| formula | symmetry | case | theory | result | experiment |
|---|---|---|---|---|---|
| PbC | No. 166 | - | AM05 | DOS within ~0.2 eV of EF 0.339 states/eV per atom; mean carrier speed at the Fermi energy 7.854 10⁵ m/s | - |
| BaCu | Pm-3m | - | PBE+SOC | volume 31 A^3/atom | - |
| LiNbO3 | P4mm | +1.12% shear strain between [001] and [110] | GW (G0W0@PBE) | theoretical lowest direct bandgap 4.214 eV | unstrained LiNbO3 (R3c): smallest direct gap 4.0 eV (single crystal, 298 K, direct transition) |
| MgZn4O5 | No. 82 | - | rSCAN | theoretical lowest direct bandgap 1.677 eV | Zn0.8Mg0.2O (alloy, Fm-3m): smallest direct gap 4.73 eV (film, abstract says band gap) |
| CoNiCu | No. 44 | [010], [100] shear strain component = +1.2% | DFT (PBEsol) | average distance from each atom to its closest neighbor 2.447 Å; minimum first-shell distance around Cu 2.449 Å; longest Cu–neighbour distance in the first coordination sphere 2.498 Å | - |
| LuNbZr2H6 | Amm2 | at 1.5 GPa | DFT (PBE) | DOS within ~0.2 eV of EF 0.534 states/eV per atom | - |
| β-FeB | Pnma | +2% biaxial strain in the (001) plane | DFT (PBE) | DOS within ~0.2 eV of EF 0.797 states/eV per atom; spin polarization ratio near the Fermi energy -67.16 %; highest spin moment of any atom 1.285 Bohr magnetons; average in-plane stress (tensile positive) 9.659 GPa | unstrained FeB (Pnma): ordered moment 1.1 μB (for Fe, 4 K, magnetisation) |
| Fe2Co2PtNi | No. 99 | biaxially strained by +2.4% in the (001) plane | DFT (PBE) | net magnetization 1.7 Bohr magnetons per atom | - |
| Al3P2As | Cm | - | DFT (PBE) | volume 22 A^3/atom | - |
| RuAs2 | No. 58 | in the FeAs2 lattice | GW (G0W0@PBE) | theoretical electronic band gap 0.8 eV | unstrained RuAs2 (Pnnm): band gap 0.69 eV (powder, temperature-dependent resistivity) |
| BaZnOSe | Pm | - | SevenNet-l3i5 (machine-learned potential) | ΔEf -1.6 eV/atom | - |
| ScInO3 | No. 148 | - | DFT (PBEsol) | electron effective mass m* 0.44 m_0 | - |